Ge9Sn (Cm) by PW91 -> theoretical band gap 0.00 eV; vs expt.: Ge0.9Sn0.1 (alloy, Fd-3m): smallest direct gap = 0.53 eV (film, 59 nm, 82 K, photovoltage spectroscopy)